First-principles data

Ba3(AsO4)2 (space group R-3m) by r2SCAN → mean atomic volume 15.8 A^3/atom; vs expt.: volume = 15.63 Å³/atom (diffraction)
TlCaSeBr (space group R3m) by r2SCAN+rVV10 → mean atomic volume 30.8 A^3/atom
Zn0.25Mn0.75S (space group F-43m, No. 216), disordered solid solution by r2SCAN → mean atomic volume 20.9 A^3/atom
Y0.25Ca0.75B6 (space group Pm-3m, No. 221), disordered solid solution by r2SCAN → mean atomic volume 10.0 A^3/atom